Simulation summary

A neutral H interstitial in Tl3ClBr2 [P-6m2] (under -2.4% of biaxial strain in the (0001) plane (on the ordered crystal's own axes), 24-atom cell) was studied in PBEsol (remark: doubtful: the moment doesn't fit the electron count, so bands are partly filled on this k-mesh), where its total magnetic moment per cell equals 0.889 μ_B and its maximum local spin moment equals 0.305 μ_B.
B2 FeRh(110) surface (6.4 Å film) was studied in optB88-vdW, where its WF equals 4.8 eV.
Within PET-OMat-S (machine-learned potential), HfO₄Sn(010) surface [Cmmm] (10.4 Å film) is found to have a surface energy of 1.2 J/m2.
KMgSb(101̄0) surface [P6₃mc] (8.3 Å film) was studied in PBE+D3(BJ), where its IP equals 2.6 eV.
Within PBEsol, ordered K₀.₅Na₀.₅F(112̄0) surface [R3̄m] (7.0 Å film) is found to have a calculated band gap of 4.9 eV.
A sheet of AlN was studied in PBEsol, where its conduction band minimum below the vacuum level equals 2.4 eV.
A neutral vacant Se site (Va_Se) (site 1 of 4) in SSeTa [P3m1] (36-atom cell) was studied in PBE+D3(BJ), where its average outward displacement of the defect's nearest neighbors equals 0.265 Å and its maximum host-atom displacement Δr_max equals 0.551 Å.
AlBN₂(010) surface [Pmc2₁] (15.1 Å film) was studied in vdW-DF, where its conduction band minimum below the vacuum level equals 3.1 eV.
In5PAs4 [R3m] was studied in PBEsol (remark: doubtful), where its modulus of rigidity (Hill average) equals 25.97 GPa, its VRH-averaged elastic modulus E equals 67.73 GPa, its elastic tensor component C11 equals 96.70 GPa, its elastic tensor component C12 equals 42.57 GPa, its elastic tensor component C13 equals 33.02 GPa and its elastic tensor component C33 equals 107.3 GPa.
Within PBE, CoLiO₂(112̄0) surface [P6₃mc] (4.3 Å film) is found to have a WF of 4.6 eV. In experiments on CoLiO2 (R-3m), the work function is 4.36 eV (p-type).
Within rSCAN, wurtzite AlSb(112̄0) surface (6.5 Å film) is found to have a surface energy of 0.6 J/m2.
Within rSCAN, NbP(110) surface [I4₁md] (8.2 Å film) is found to have an IP of 4.0 eV.
ordered Sn₀.₅Ge₀.₅O₂ [P2] was studied in PBE, where its mean atomic volume equals 17 Å3/atom.
HgPt₃(111) surface [Pm3̄m] (9.3 Å film) was studied in PBEsol, where its WF equals 5.3 eV.
Within r²SCAN+rVV10, P substituting for N (site 2 of 4) in TaMoN2 [P3m1] (1 in 16) (remark: doubtful: it includes the strain energy of another functional's geometry) is found to have a ΔE_sub of 1.6 eV.
LaO₃Y(112̄0) surface [P3m1] (5.7 Å film) was studied in HSE06@PBE, where its calculated E_g^dir equals 4.011 eV.
The (11-20) surface of CuPt-ordered InGaAs2 [R3m] (4.2 Å film) was studied in PBEsol, where its surface energy equals 0.5 J/m2.
Si on the Ge site (Si_Ge) (site 3 of 3) in Co₆Ge₆Zr [P3̄1m] (1 in 18) was studied in PBE, where its electronic density of states near the Fermi level (within about 0.4 eV) equals 0.743 states/eV per atom.
ordered Mg₀.₅Zn₀.₅O(112̄0) surface [R3̄m] (6.1 Å film) was studied in PBE0@PBE, where its IP equals 6.7 eV.
Ga on the Co site (Ga_Co) in cobalt blue (Al₂CoO₄) (1 in 8) was studied in r²SCAN (remark: doubtful: the moment doesn't fit the electron count, so bands are partly filled on this k-mesh), where its total magnetic moment per cell equals 2.6 μ_B and its maximum local spin moment equals 2.381 μ_B.
A (001)-oriented film of Cr (about 10 Å thick, with Mn for the outermost Cr) was studied in PBEsol (remark: doubtful), where its calculated band gap equals 0.0 eV.
Within PBEsol, a 2D slab of ordered Mo₀.₂₅W₀.₇₅S₂ is found to have a conduction band minimum below the vacuum level of 3.9 eV.
Pb₂Se₃Sn(112̄0) surface [P3̄m1] (8.5 Å film) was studied in RPBE (remark: doubtful: it includes the strain energy of another functional's geometry), where its surface energy equals 0.1 J/m2.
Within PET-OMat-S (machine-learned potential), O₈VZr₃(001) surface [Immm] (10.2 Å film) is found to have a surface energy of 0.7 J/m2.
Al₂Ru(110) surface [I4/mmm] (8.8 Å film) was studied in PBEsol, where its ⟨d_NN⟩ equals 2.544 Å, its extent of the slab's atomic coordinates along the surface normal equals 6.700 Å and its minimum distance between any two atoms equals 2.505 Å.
Within PBE+D3(BJ), a neutral vacant N site (Va_N) in AlAsGaN [P3m1] (36-atom cell, from the pure elements) (remark: doubtful: it includes the strain energy of another functional's geometry) is found to have a formation energy of 1.4 eV.
Within AM05, the (11-20) surface of Ba2N [R-3m] (5.9 Å film) is found to have an electronic density of states near the Fermi level (within about 0.2 eV) of 0.535 states/eV per atom.
Within PBEsol, the neutral O interstitial (Oᵢ) in ordered Ga₀.₇₅Al₀.₂₅N [Pm] (32-atom cell, from the pure elements) is found to have a formation energy of 1.1 eV.
Within PBE, Mo₂TaW [Fm3̄m] is found to have an electronic density of states near the Fermi level (within about 0.2 eV) of 0.466 states/eV per atom, a mean Fermi velocity ⟨v_F⟩ of 7.123 10⁵ m/s, a modulus of rigidity (Hill average) of 116.4 GPa, a VRH-averaged elastic modulus E of 303.2 GPa, an elastic tensor component C11 of 450.1 GPa and an elastic tensor component C12 of 159.1 GPa.
rutile CrO₂(100) surface [P4₂/mnm] (11.0 Å film) was studied in PBEsol, where its WF equals 6.0 eV.
Within LDA, a 2D slab of orthorhombic GeS (4 layers) is found to have a calculated E_g^dir of 1.378 eV. In the lab, bulk GeS (Pnma) shows a smallest direct gap of 1.6 eV (single crystal, room-temperature absorption).
C₅Hf₃NbTi [Cm] was studied in SCAN, where its electronic density of states near the Fermi level (within about 0.4 eV) equals 0.202 states/eV per atom.